Computed values

| Formula | Case | Functional | Atomic volume [Å³/atom] | experiment |
|---|---|---|---|---|
| low quartz (silica) | +1.5% uniaxial strain along [0001] | Tersoff (force field) | 14 | unstrained SiO2 (P3121): volume 12.56 Å³/atom (diffraction) |